Relaxed structures from a DFT study of Mn on Ti's site in PbTiO3 (P4mm)

They can include metastable forms and reference structures, such as a clean host or a free molecule. Learned potentials proposed many of the starting structures, and made any amorphous part.

A periodic cell (MnO69Pb23Ti22, atomic moments summing to 2.9 μB), relaxed in r2SCAN:
115
Lattice="-11.5269 3.8423 0 0 -11.5269 4.4826 -3.8423 7.6846 8.9651" pbc="T T T"
Pb -11.521 3.848 0.097
O -3.842 -1.92 1.677
O -9.608 0.008 1.687
O -5.764 0.002 1.678
O -1.914 0.002 1.674
O -11.525 1.928 1.671
O -7.687 1.93 1.678
O -3.835 1.924 1.682
O -9.607 3.877 1.685
Ti -9.606 -1.918 2.14
Ti -5.764 -1.92 2.132
Ti -1.921 -1.923 2.127
Ti -9.606 1.936 2.128
Ti -5.76 1.923 2.13
Ti -1.907 1.921 2.127
O -9.602 5.766 3.745
O -9.606 -5.765 3.91
O -5.766 -5.766 3.892
O -1.925 -5.765 3.887
O -9.607 -1.926 3.897
O -5.762 -1.921 3.89
O -1.921 -1.924 3.883
O -9.606 1.928 3.884
O -5.762 1.92 3.885
O -1.913 1.921 3.882
Pb -11.499 3.873 4.543
Pb -7.716 3.875 4.542
Pb -7.691 -7.681 4.583
Pb -3.843 -7.684 4.581
Pb -11.526 -3.845 4.584
Pb -7.689 -3.842 4.586
Pb -3.843 -3.842 4.583
Pb -11.526 0 4.582
Pb -7.685 0.004 4.583
Pb -3.841 0.003 4.579
Pb -3.841 3.847 4.581
O -11.522 1.925 6.144
O -7.689 1.926 6.149
O -13.444 3.848 6.146
O -5.764 3.849 6.147
O -9.606 3.856 6.144
O -11.515 5.767 6.144
O -7.698 5.767 6.145
O -5.768 -7.682 6.156
O -1.916 -7.687 6.157
O -11.494 -5.761 6.166
O -7.717 -5.762 6.168
O -3.849 -5.764 6.162
O -9.605 -3.874 6.166
O -5.769 -3.842 6.158
O -1.918 -3.841 6.154
O -11.527 -1.928 6.157
O -7.688 -1.924 6.16
O -3.84 -1.919 6.154
O -9.607 -0.004 6.163
O -5.766 0.004 6.154
O -3.841 1.925 6.153
O -13.444 7.684 6.151
Mn -9.605 -5.76 6.48
Ti -5.777 -5.761 6.61
Ti -1.924 -5.761 6.61
Ti -9.607 -1.93 6.61
Ti -5.761 -1.915 6.607
Ti -1.913 -1.912 6.6
Ti -9.606 1.926 6.603
Ti -5.768 1.933 6.602
Ti -13.443 5.766 6.603
Ti -9.606 5.765 6.641
Ti -5.766 5.766 6.602
O -5.771 -5.761 8.365
O -13.447 -1.915 8.366
O -9.606 -1.926 8.365
O -5.758 -1.915 8.364
O -13.442 1.928 8.358
O -9.61 1.931 8.362
O -5.766 1.928 8.361
O -13.44 5.763 8.363
O -9.608 5.764 8.392
O -5.773 5.761 8.361
O -13.442 9.604 8.367
Pb -11.501 -3.866 9.026
Pb -7.714 -3.867 9.025
Pb -3.841 -3.836 9.064
Pb -11.529 0.004 9.064
Pb -7.684 0.002 9.06
Pb -3.841 0.002 9.062
Pb -11.533 3.839 9.072
Pb -7.681 3.84 9.066
Pb -3.84 3.844 9.061
Pb -11.533 7.69 9.07
Pb -7.681 7.691 9.067
O -3.84 -5.761 10.636
O -9.607 -3.853 10.627
O -5.764 -3.843 10.63
O -11.524 -1.92 10.63
O -7.688 -1.921 10.633
O -3.84 -1.921 10.646
O -13.446 0.005 10.647
O -9.605 0.002 10.638
O -5.763 -0.002 10.636
O -7.685 1.921 10.643
O -3.84 1.922 10.64
O -9.606 3.841 10.646
O -5.759 3.841 10.639
O -11.53 5.766 10.647
O -11.531 1.923 10.652
O -13.45 3.841 10.653
Ti -13.441 -1.925 11.089
Ti -9.606 -1.923 11.086
Ti -5.77 -1.926 11.089
Ti -13.45 1.922 11.108
Ti -9.606 1.922 11.099
Ti -5.762 1.919 11.094
O -9.605 -1.929 12.845
O -5.766 -1.925 12.849

A periodic cell (MnO69Pb23Ti22, charge +2, atomic moments summing to 1.1 μB), relaxed in r2SCAN with forces of up to 0.16 eV/Å left:
115
Lattice="-11.5269 3.8423 0 0 -11.5269 4.4826 -3.8423 7.6846 8.9651" pbc="T T T"
Pb -11.522 3.844 0.099
O -3.835 -1.913 1.694
O -9.609 0.018 1.703
O -5.773 0.01 1.689
O -1.911 0.006 1.677
O -11.516 1.944 1.674
O -7.691 1.943 1.675
O -3.834 1.92 1.705
O -9.606 3.91 1.656
Ti -9.607 -1.923 2.147
Ti -5.76 -1.919 2.135
Ti -1.915 -1.913 2.137
Ti -9.603 1.928 2.134
Ti -5.76 1.928 2.137
Ti -1.894 1.921 2.143
O -9.592 5.765 3.703
O -9.611 -5.778 3.897
O -5.761 -5.775 3.893
O -1.921 -5.766 3.893
O -9.616 -1.942 3.905
O -5.757 -1.916 3.894
O -1.903 -1.907 3.898
O -9.606 1.936 3.89
O -5.791 1.94 3.901
O -1.888 1.921 3.903
Pb -7.685 -7.685 4.578
Pb -3.842 -7.689 4.596
Pb -11.526 -3.855 4.575
Pb -3.844 -3.852 4.593
Pb -7.682 -3.846 4.565
Pb -11.53 -0.004 4.589
Pb -7.681 -0.004 4.582
Pb -3.843 -0.009 4.59
Pb -3.838 3.847 4.577
Pb -11.519 3.852 4.589
Pb -7.699 3.853 4.586
O -9.6 -3.916 6.129
O -5.762 -3.847 6.146
O -11.521 -1.947 6.147
O -7.69 -1.944 6.146
O -11.519 1.928 6.149
O -7.693 1.929 6.135
O -13.436 3.845 6.142
O -5.783 3.847 6.126
O -7.708 5.765 6.143
O -13.433 7.682 6.133
O -5.762 -7.685 6.15
O -1.919 -7.695 6.151
O -11.491 -5.763 6.17
O -7.715 -5.769 6.161
O -3.845 -5.766 6.171
O -1.907 -3.846 6.161
O -3.838 -1.915 6.162
O -9.607 -0.017 6.172
O -5.776 -0.001 6.153
O -3.841 1.928 6.151
O -9.607 3.858 6.165
O -11.505 5.767 6.152
Mn -9.602 -5.763 6.473
Ti -5.789 -5.765 6.606
Ti -1.92 -5.775 6.604
Ti -9.606 -1.929 6.595
Ti -5.769 -1.928 6.601
Ti -1.919 -1.923 6.609
Ti -9.606 1.925 6.609
Ti -5.764 1.925 6.594
Ti -13.445 5.766 6.602
Ti -5.768 5.764 6.595
Ti -9.606 5.767 6.675
O -5.798 -5.765 8.367
O -13.425 -1.948 8.367
O -9.609 -1.942 8.353
O -5.781 -1.941 8.363
O -13.443 1.926 8.369
O -9.602 1.925 8.368
O -5.768 1.936 8.353
O -13.448 5.767 8.36
O -9.607 5.772 8.429
O -5.769 5.758 8.352
O -13.441 9.604 8.362
Pb -11.513 -3.844 9.068
Pb -7.697 -3.849 9.054
Pb -3.841 -3.839 9.066
Pb -11.523 0.002 9.065
Pb -7.684 0.007 9.063
Pb -3.838 0.008 9.071
Pb -11.53 3.841 9.085
Pb -7.674 3.845 9.082
Pb -3.842 3.847 9.078
Pb -11.529 7.694 9.088
Pb -7.676 7.7 9.092
O -3.844 -5.772 10.632
O -9.605 -3.859 10.634
O -5.772 -3.849 10.607
O -11.521 -1.932 10.622
O -7.688 -1.932 10.617
O -3.842 -1.933 10.629
O -13.444 -0.006 10.634
O -9.601 -0.005 10.633
O -5.764 -0.002 10.632
O -11.529 1.92 10.648
O -7.679 1.926 10.64
O -3.84 1.922 10.639
O -13.455 3.842 10.648
O -5.751 3.849 10.646
O -9.606 3.842 10.653
O -11.535 5.768 10.66
Ti -13.447 -1.921 11.086
Ti -9.602 -1.925 11.089
Ti -5.764 -1.923 11.081
Ti -13.447 1.918 11.099
Ti -9.601 1.92 11.099
Ti -5.762 1.922 11.101
O -9.6 -1.934 12.847
O -5.764 -1.94 12.838

A periodic cell (MnO36Pb12Ti11, charge +2, net moment 1 μB), relaxed in HSE06 with forces of up to 0.13 eV/Å left:
60
Lattice="7.6846 -3.8423 4.4826 3.8423 7.6846 -4.4826 -3.8423 7.6846 4.4826" pbc="T T T"
Pb 3.85 7.685 -4.346
O 3.858 5.763 -2.848
Ti 5.747 5.758 -2.335
O 1.975 1.954 -0.607
O 2.055 5.707 -0.62
O 5.676 5.682 -0.614
O 1.95 9.601 -0.623
Pb -0.007 3.836 0.098
Pb 7.694 3.836 0.143
Pb -0.01 7.694 0.134
Pb 7.697 7.682 0.143
Pb 0.008 11.53 0.113
Pb 3.823 11.534 0.127
Pb 3.835 7.694 0.154
Pb 3.879 3.872 0.295
O 3.792 1.952 1.587
O 1.963 3.804 1.586
O 3.841 5.742 1.624
O 5.735 0.005 1.701
O 1.931 0.06 1.703
O 0.079 1.946 1.675
O 7.68 1.933 1.746
O 5.715 3.837 1.664
O 9.638 3.844 1.702
O 0.012 5.746 1.678
O 7.682 5.745 1.722
O 1.947 7.684 1.693
O 5.743 7.691 1.712
O -0.006 9.574 1.657
O 3.843 9.615 1.713
O 1.905 11.528 1.661
Mn 1.937 1.938 1.943
Ti 9.644 1.911 2.138
Ti 1.898 5.789 2.134
Ti 9.625 5.752 2.148
Ti 5.796 1.898 2.154
Ti 5.787 5.782 2.158
Ti 1.905 9.64 2.154
Ti 5.736 9.6 2.225
O 2.045 2.05 3.655
O 1.945 5.73 3.845
O 5.756 -1.918 3.885
O 5.712 1.923 3.866
O 5.719 5.731 3.871
O -1.91 5.758 3.852
O 5.749 9.608 3.941
O 1.838 9.694 3.879
Pb -0.005 7.679 4.598
Pb 3.838 7.653 4.637
Pb 3.79 3.807 4.711
O 5.728 3.833 6.129
O 3.829 5.739 6.143
O 5.756 -0.008 6.151
O 3.812 1.907 6.171
O 1.922 3.825 6.187
O -0.015 5.75 6.19
O 5.752 7.67 6.154
Ti 5.761 1.903 6.619
Ti 1.889 5.759 6.649
Ti 5.781 5.777 6.627

A periodic cell (MnO36Pb12Ti11, charge +1, net moment 2 μB), relaxed in HSE06 with forces of up to 0.16 eV/Å left:
60
Lattice="7.6846 -3.8423 4.4826 3.8423 7.6846 -4.4826 -3.8423 7.6846 4.4826" pbc="T T T"
Pb 3.837 7.684 -4.36
O 3.851 5.765 -2.801
Ti 5.761 5.787 -2.343
O 1.921 1.911 -0.576
O 1.956 5.814 -0.619
O 5.774 5.799 -0.628
O 1.939 9.6 -0.621
Pb -0.017 3.853 0.117
Pb 3.859 3.852 0.098
Pb 0.003 7.681 0.137
Pb 7.686 7.668 0.144
Pb 3.828 11.544 0.137
Pb 7.676 3.847 0.15
Pb 3.851 7.687 0.177
Pb 0.01 11.522 0.161
O 0.06 1.923 1.646
O 3.787 1.922 1.631
O 1.93 3.802 1.65
O 3.845 5.78 1.639
O 1.924 0.046 1.658
O 5.75 0 1.691
O 7.669 1.931 1.713
O 5.738 3.848 1.673
O 9.618 3.856 1.674
O 0.008 5.762 1.683
O 7.688 5.766 1.705
O 1.942 7.683 1.669
O 5.756 7.696 1.7
O -0.008 9.589 1.71
O 3.857 9.602 1.7
O 1.919 11.529 1.69
Mn 1.929 1.926 1.936
Ti 5.762 1.928 2.146
Ti 9.613 1.934 2.144
Ti 1.923 5.742 2.13
Ti 9.612 5.759 2.148
Ti 5.754 5.755 2.156
Ti 1.93 9.606 2.156
Ti 5.758 9.602 2.221
O 1.937 1.929 3.65
O 1.953 5.731 3.845
O 5.766 -1.915 3.871
O 5.738 1.939 3.861
O -1.912 5.741 3.867
O 5.719 5.731 3.873
O 1.922 9.603 3.875
O 5.752 9.6 3.938
Pb 0.021 7.678 4.599
Pb 3.846 7.675 4.635
Pb 3.827 3.835 4.673
O 5.777 -0.005 6.154
O 3.823 1.909 6.187
O 1.916 3.821 6.179
O 5.737 3.836 6.164
O 3.837 5.735 6.161
O -0.001 5.758 6.152
O 5.751 7.676 6.206
Ti 5.762 1.911 6.632
Ti 1.911 5.765 6.636
Ti 5.77 5.764 6.654

A periodic cell (MnO36Pb12Ti11, net moment 3 μB), relaxed in HSE06 with forces of up to 0.17 eV/Å left:
60
Lattice="7.6846 -3.8423 4.4826 3.8423 7.6846 -4.4826 -3.8423 7.6846 4.4826" pbc="T T T"
Pb 3.85 7.696 -4.327
O 3.846 5.763 -2.791
Ti 5.774 5.767 -2.343
O 1.921 1.912 -0.595
O 1.924 5.759 -0.613
O 5.78 5.775 -0.625
O 1.933 9.618 -0.624
Pb 0 3.834 0.145
Pb 3.834 3.838 0.14
Pb 0.003 7.69 0.148
Pb 3.857 7.714 0.107
Pb 7.654 7.717 0.107
Pb 3.863 11.502 0.111
Pb 7.682 3.85 0.16
Pb 0.009 11.52 0.159
O 1.921 0.029 1.692
O 5.755 -0.002 1.69
O 0.031 1.923 1.692
O 3.812 1.918 1.685
O 7.676 1.919 1.7
O 1.923 3.811 1.684
O 5.754 3.841 1.681
O 9.61 3.846 1.691
O 0.002 5.759 1.679
O 3.844 5.76 1.668
O 7.685 5.763 1.685
O 1.92 7.685 1.682
O 5.759 7.697 1.667
O -0.005 9.601 1.696
O 3.853 9.603 1.675
O 1.922 11.525 1.69
Mn 1.925 1.922 1.998
Ti 5.75 1.923 2.145
Ti 1.932 5.759 2.131
Ti 5.765 5.769 2.14
Ti 9.609 5.773 2.14
Ti 1.925 9.603 2.148
Ti 9.603 1.921 2.151
Ti 5.763 9.605 2.176
O 1.935 1.923 3.717
O 1.937 5.752 3.849
O 5.769 -1.932 3.868
O 5.745 1.928 3.863
O -1.921 5.764 3.863
O 5.761 5.774 3.855
O 1.929 9.601 3.866
O 5.765 9.599 3.892
Pb 3.814 3.816 4.592
Pb -0.004 7.686 4.627
Pb 3.841 7.677 4.641
O 5.767 0.003 6.162
O 3.829 1.918 6.16
O 1.917 3.83 6.16
O 5.763 3.84 6.171
O 0.002 5.762 6.161
O 3.839 5.759 6.175
O 5.761 7.678 6.184
Ti 5.76 1.92 6.627
Ti 1.922 5.758 6.633
Ti 5.755 5.753 6.643

A periodic cell (MnO36Pb12Ti11, charge -1, net moment 4 μB), relaxed in HSE06 with forces of up to 0.25 eV/Å left:
60
Lattice="7.6846 -3.8423 4.4826 3.8423 7.6846 -4.4826 -3.8423 7.6846 4.4826" pbc="T T T"
Pb 3.856 7.699 -4.332
O 3.845 5.758 -2.816
Ti 5.78 5.758 -2.338
O 1.925 1.915 -0.691
O 1.922 5.723 -0.637
O 5.77 5.767 -0.618
O 1.939 9.609 -0.627
Pb 7.693 3.85 0.139
Pb 0.014 7.678 0.128
Pb 3.929 7.775 0.09
Pb 7.594 7.771 0.091
Pb 3.921 11.446 0.09
Pb 0.012 11.544 0.117
Pb 0.013 3.822 0.159
Pb 3.814 3.836 0.161
O -0.001 9.605 1.637
O 1.918 0.001 1.713
O 5.762 0.007 1.674
O 0.002 1.917 1.707
O 3.833 1.918 1.723
O 7.683 1.917 1.666
O 1.918 3.837 1.712
O 5.763 3.834 1.681
O 9.603 3.84 1.673
O 0.011 5.763 1.665
O 3.847 5.753 1.69
O 7.682 5.751 1.686
O 1.912 7.689 1.682
O 5.76 7.664 1.706
O 3.819 9.604 1.71
O 1.913 11.526 1.684
Mn 1.915 1.919 2.1
Ti 5.751 1.919 2.144
Ti 9.608 1.913 2.129
Ti 1.938 5.771 2.141
Ti 9.605 5.78 2.136
Ti 1.901 9.61 2.144
Ti 5.763 9.611 2.098
Ti 5.768 5.753 2.158
O 5.762 9.609 3.828
O 5.796 -1.919 3.871
O 5.763 1.913 3.862
O -1.902 5.796 3.864
O 1.923 5.759 3.86
O 5.777 5.762 3.876
O 1.888 9.607 3.868
O 1.921 1.918 4.133
Pb 3.739 3.743 4.552
Pb -0.031 7.691 4.642
Pb 3.839 7.69 4.598
O 5.774 3.831 6.133
O 3.83 5.772 6.136
O 5.764 7.69 6.112
O 5.77 0.007 6.176
O 3.861 1.918 6.187
O 1.918 3.862 6.185
O 0.006 5.767 6.18
Ti 5.778 1.927 6.625
Ti 5.745 5.746 6.56
Ti 1.927 5.776 6.632

A periodic cell (MnO36Pb12Ti11, charge -2, net moment 5 μB), relaxed in HSE06 with forces of up to 0.23 eV/Å left:
60
Lattice="7.6846 -3.8423 4.4826 3.8423 7.6846 -4.4826 -3.8423 7.6846 4.4826" pbc="T T T"
Pb 3.871 7.714 -4.315
O 3.828 5.729 -2.827
Ti 5.772 5.744 -2.353
O 1.926 1.925 -0.689
O 1.911 5.768 -0.665
O 5.773 5.778 -0.623
O 1.945 9.603 -0.623
Pb 7.691 3.85 0.112
Pb 0.006 7.667 0.119
Pb 3.92 7.745 0.117
Pb 7.619 7.75 0.124
Pb 3.907 11.474 0.118
Pb -0.002 11.551 0.102
Pb 0.033 3.811 0.179
Pb 3.799 3.819 0.182
O 1.916 -0.116 1.637
O -0.115 1.916 1.631
O 7.691 1.906 1.627
O 1.92 3.959 1.644
O 1.915 7.702 1.649
O -0.009 9.603 1.635
O 1.911 11.509 1.647
O 5.786 -0.005 1.676
O 3.952 1.922 1.651
O 5.793 3.846 1.684
O 9.572 3.83 1.657
O 0.001 5.795 1.675
O 3.862 5.781 1.7
O 7.671 5.763 1.661
O 5.773 7.657 1.726
O 3.814 9.603 1.713
Ti 5.772 1.919 2.143
Ti 9.604 1.919 2.104
Ti 1.937 5.785 2.143
Ti 9.59 5.777 2.126
Ti 1.901 9.609 2.125
Ti 5.767 9.61 2.073
Ti 5.769 5.748 2.155
Mn 1.914 1.919 2.294
O 1.917 9.607 3.843
O 5.752 9.595 3.817
O 5.753 -1.906 3.862
O 5.756 1.926 3.874
O -1.897 5.749 3.861
O 5.784 5.748 3.878
O 1.932 5.75 3.873
O 1.925 1.917 4.305
Pb 3.766 3.766 4.6
Pb 3.838 7.688 4.585
Pb -0.047 7.712 4.662
O 5.766 3.838 6.143
O 3.836 5.759 6.142
O 5.751 7.679 6.106
O 5.748 0.018 6.175
O 3.872 1.93 6.207
O 1.926 3.868 6.205
O 0.015 5.737 6.174
Ti 5.784 1.921 6.627
Ti 1.92 5.78 6.628
Ti 5.747 5.751 6.557

A periodic cell (MnO36Pb12Ti11, charge +3), relaxed in HSE06 with forces of up to 0.12 eV/Å left:
60
Lattice="7.6846 -3.8423 4.4826 3.8423 7.6846 -4.4826 -3.8423 7.6846 4.4826" pbc="T T T"
Pb 3.839 7.689 -4.338
O 3.879 5.8 -2.809
Ti 5.758 5.715 -2.318
O 1.958 1.931 -0.685
O 1.998 5.713 -0.6
O 5.748 5.739 -0.602
O 1.938 9.601 -0.611
Pb -0.013 3.838 0.136
Pb -0.006 7.683 0.115
Pb -0.007 11.529 0.113
Pb 3.843 3.831 0.195
Pb 7.696 3.834 0.16
Pb 7.733 7.645 0.198
Pb 3.806 7.651 0.171
Pb 3.805 11.568 0.166
O 1.916 0.161 1.616
O 0.145 1.918 1.634
O 3.686 1.917 1.616
O 1.92 3.682 1.601
O 0.027 9.602 1.642
O 5.722 0.017 1.676
O 7.688 1.933 1.731
O 5.718 3.822 1.691
O 9.642 3.858 1.7
O 0.013 5.719 1.667
O 3.809 5.726 1.676
O 7.689 5.75 1.718
O 1.928 7.675 1.717
O 5.745 7.686 1.702
O 3.838 9.606 1.704
O 1.927 11.544 1.71
Mn 1.927 1.923 2.066
Ti 5.827 1.912 2.149
Ti 1.894 5.816 2.15
Ti 9.65 1.907 2.155
Ti 9.582 5.75 2.164
Ti 5.735 5.77 2.157
Ti 1.914 9.614 2.167
Ti 5.753 9.613 2.214
O 1.949 1.931 3.604
O 5.798 -1.915 3.873
O 5.774 1.891 3.861
O -1.897 5.809 3.861
O 1.891 5.773 3.862
O 5.73 5.753 3.872
O 1.848 9.629 3.899
O 5.774 9.632 3.93
Pb 3.874 3.88 4.648
Pb -0.001 7.682 4.634
Pb 3.832 7.688 4.626
O 5.757 3.829 6.121
O 3.828 5.767 6.124
O 5.775 7.707 6.138
O 5.777 -0.026 6.161
O 3.822 1.902 6.161
O 1.905 3.838 6.171
O -0.024 5.789 6.161
Ti 5.759 1.935 6.621
Ti 1.925 5.757 6.625
Ti 5.787 5.778 6.589

A periodic cell (MnO36Pb12Ti11, charge +3), relaxed in HSE06 with forces of up to 0.11 eV/Å left:
60
Lattice="7.6846 -3.8423 4.4826 3.8423 7.6846 -4.4826 -3.8423 7.6846 4.4826" pbc="T T T"
Pb 3.833 7.676 -4.363
O 3.859 5.761 -2.868
Ti 5.738 5.745 -2.368
O 2.021 1.987 -0.595
O 2.042 5.71 -0.627
O 5.68 5.668 -0.65
O 1.967 9.614 -0.63
Pb 0.005 3.849 0.083
Pb 7.674 3.85 0.141
Pb 3.817 7.644 0.119
Pb 0.007 7.685 0.124
Pb 0.025 11.53 0.082
Pb 7.681 7.684 0.179
Pb 3.873 11.498 0.167
Pb 3.874 3.842 0.285
O 3.784 1.946 1.617
O 0.058 1.953 1.638
O 1.95 3.793 1.566
O 3.843 5.722 1.625
O 0.006 9.589 1.642
O 1.932 11.522 1.607
O 5.725 0.012 1.719
O 1.929 0.067 1.683
O 5.716 3.835 1.664
O 9.638 3.85 1.698
O 0.022 5.729 1.69
O 7.665 5.753 1.712
O 1.951 7.671 1.733
O 5.742 7.685 1.735
O 3.852 9.629 1.715
O 7.665 1.932 1.759
Mn 1.913 1.934 1.932
Ti 9.631 1.917 2.132
Ti 9.628 5.749 2.141
Ti 1.907 9.623 2.146
Ti 5.777 1.922 2.185
Ti 1.927 5.774 2.154
Ti 5.769 5.761 2.182
Ti 5.72 9.574 2.222
O 1.94 2.064 3.637
O -1.883 5.714 3.85
O 5.704 -1.904 3.878
O 5.69 1.974 3.9
O 1.992 5.674 3.868
O 5.686 5.683 3.899
O 5.743 9.611 3.935
O 1.809 9.718 3.867
Pb 0 7.694 4.598
Pb 3.834 7.684 4.647
Pb 3.859 3.873 4.866
O 5.724 -0.004 6.123
O 3.816 1.942 6.131
O -0.007 5.721 6.134
O 5.754 7.678 6.15
O 1.946 3.829 6.152
O 5.751 3.841 6.163
O 3.842 5.746 6.176
Ti 5.806 1.879 6.618
Ti 1.873 5.798 6.647
Ti 5.826 5.818 6.641

A periodic cell (MnO36Pb12Ti11, charge -3), relaxed in HSE06 with forces of up to 0.14 eV/Å left:
60
Lattice="7.6846 -3.8423 4.4826 3.8423 7.6846 -4.4826 -3.8423 7.6846 4.4826" pbc="T T T"
Pb 3.852 7.691 -4.244
O 3.807 5.708 -2.767
Ti 5.772 5.736 -2.334
O 5.778 5.749 -0.589
O 1.882 5.753 -0.594
O 1.892 9.624 -0.594
O 1.9 1.895 -0.507
Pb 7.577 7.783 0.018
Pb 4 7.865 -0.029
Pb 3.891 11.445 0.052
Pb 0.002 3.821 0.242
Pb 3.801 3.838 0.221
Pb 7.68 3.846 0.155
Pb -0.039 7.694 0.174
Pb -0.009 11.494 0.172
O 7.664 5.762 1.639
O 1.898 7.716 1.649
O 5.775 7.699 1.63
O 3.841 9.6 1.646
O 1.907 -0.132 1.731
O 5.772 -0.041 1.706
O -0.125 1.905 1.737
O 3.946 1.911 1.742
O 7.693 1.881 1.665
O 5.79 3.845 1.69
O 9.558 3.808 1.705
O 1.93 3.956 1.728
O -0.023 5.789 1.694
O 3.869 5.794 1.677
O -0.029 9.608 1.723
O 1.909 11.487 1.663
Mn 1.916 1.912 1.79
Ti 1.947 5.786 2.123
Ti 5.767 5.768 2.113
Ti 9.58 5.785 2.138
Ti 1.909 9.582 2.132
Ti 5.768 9.604 2.097
Ti 5.755 1.908 2.155
Ti 9.58 1.899 2.168
O 5.795 5.811 3.833
O 5.762 9.579 3.82
O 5.747 -1.976 3.877
O 5.755 1.926 3.903
O -1.951 5.737 3.873
O 1.949 5.778 3.874
O 1.949 9.571 3.857
O 1.96 1.93 3.97
Pb 3.58 3.596 4.355
Pb 3.848 7.61 4.656
Pb -0.035 7.672 4.711
O 3.839 1.935 6.131
O 1.918 3.833 6.129
O 5.732 0.028 6.183
O 0.017 5.71 6.174
O 3.844 5.765 6.249
O 5.745 7.649 6.208
O 5.782 3.854 6.254
Ti 5.748 1.93 6.629
Ti 1.93 5.738 6.637
Ti 5.713 5.714 6.698

A periodic cell (MnO36Pb12Ti11, charge -3, net moment 6 μB), relaxed in HSE06 with forces of up to 0.11 eV/Å left:
60
Lattice="7.6846 -3.8423 4.4826 3.8423 7.6846 -4.4826 -3.8423 7.6846 4.4826" pbc="T T T"
Pb 3.852 7.699 -4.318
O 3.825 5.737 -2.826
Ti 5.763 5.744 -2.346
O 1.935 1.929 -0.687
O 1.905 5.76 -0.681
O 5.762 5.764 -0.619
O 1.921 9.582 -0.621
Pb 7.718 3.804 0.087
Pb -0.009 7.663 0.115
Pb -0.048 11.578 0.077
Pb 0.029 3.78 0.185
Pb 3.782 3.789 0.185
Pb 3.897 7.722 0.161
Pb 7.617 7.726 0.164
Pb 3.878 11.48 0.165
O 1.9 -0.106 1.643
O -0.111 1.891 1.639
O 7.677 1.897 1.631
O 1.901 3.925 1.647
O 1.879 7.672 1.648
O -0.02 9.608 1.617
O 5.77 0.001 1.662
O 3.924 1.916 1.661
O 5.779 3.823 1.666
O 9.571 3.82 1.651
O 3.831 5.747 1.693
O 7.677 5.727 1.665
O -0.005 5.764 1.655
O 5.761 7.573 1.705
O 3.732 9.589 1.693
O 1.891 11.523 1.654
Ti 5.758 1.911 2.138
Ti 9.6 1.911 2.081
Ti 5.763 5.728 2.148
Ti 1.914 5.763 2.145
Ti 9.583 5.764 2.131
Ti 1.886 9.607 2.114
Ti 5.753 9.597 2.093
Mn 1.895 1.903 2.325
O 1.904 9.599 3.843
O 5.744 -1.907 3.877
O 5.756 1.922 3.867
O -1.894 5.737 3.882
O 1.91 5.74 3.87
O 5.779 5.743 3.878
O 5.725 9.567 3.93
O 1.958 1.937 4.34
Pb 3.727 3.734 4.628
Pb 3.861 7.715 4.569
Pb -0.061 7.714 4.676
O 5.759 7.676 6.105
O 5.759 -0.01 6.183
O 3.938 1.925 6.212
O 5.795 3.84 6.166
O 1.923 3.937 6.204
O -0.004 5.757 6.177
O 3.847 5.785 6.162
Ti 5.776 1.915 6.637
Ti 5.745 5.741 6.555
Ti 1.925 5.78 6.633

A periodic cell (MnO36Pb12Ti11, charge -3, net moment 4 μB), relaxed in HSE06:
60
Lattice="7.6846 -3.8423 4.4826 3.8423 7.6846 -4.4826 -3.8423 7.6846 4.4826" pbc="T T T"
Pb 3.861 7.708 -4.333
O 3.832 5.745 -2.834
Ti 5.775 5.752 -2.355
O 1.942 1.937 -0.691
O 1.916 5.768 -0.686
O 5.762 5.776 -0.626
O 1.939 9.59 -0.622
Pb 7.724 3.816 0.086
Pb 0.008 7.672 0.117
Pb -0.031 11.587 0.075
Pb 0.041 3.788 0.18
Pb 3.791 3.805 0.187
Pb 3.915 7.741 0.153
Pb 7.621 7.743 0.156
Pb 3.902 11.475 0.153
O 1.906 -0.098 1.637
O -0.103 1.902 1.635
O 7.685 1.91 1.628
O 9.581 3.831 1.648
O 1.907 3.938 1.647
O -0.009 9.616 1.616
O 1.895 11.533 1.649
O 5.784 0.008 1.655
O 3.934 1.922 1.658
O 5.79 3.835 1.662
O 7.686 5.734 1.665
O 0.001 5.776 1.655
O 3.844 5.754 1.697
O 5.772 7.582 1.707
O 1.89 7.683 1.652
O 3.743 9.602 1.696
Ti 5.766 1.919 2.132
Ti 9.609 1.923 2.075
Ti 5.771 5.738 2.149
Ti 1.925 5.776 2.144
Ti 9.592 5.774 2.13
Ti 1.897 9.615 2.117
Ti 5.763 9.607 2.091
Mn 1.906 1.913 2.311
O 1.911 9.613 3.844
O 5.756 -1.9 3.864
O 5.768 1.925 3.862
O -1.893 5.749 3.873
O 5.783 5.744 3.881
O 1.913 5.75 3.87
O 5.741 9.584 3.923
O 1.932 1.917 4.328
Pb 3.758 3.764 4.631
Pb 3.871 7.727 4.563
Pb -0.056 7.725 4.667
O 3.856 5.788 6.146
O 5.765 7.685 6.103
O 5.766 0.001 6.176
O 3.941 1.932 6.194
O 5.795 3.848 6.151
O 1.929 3.94 6.188
O 0.006 5.768 6.171
Ti 5.784 1.92 6.628
Ti 1.929 5.788 6.62
Ti 5.758 5.753 6.553
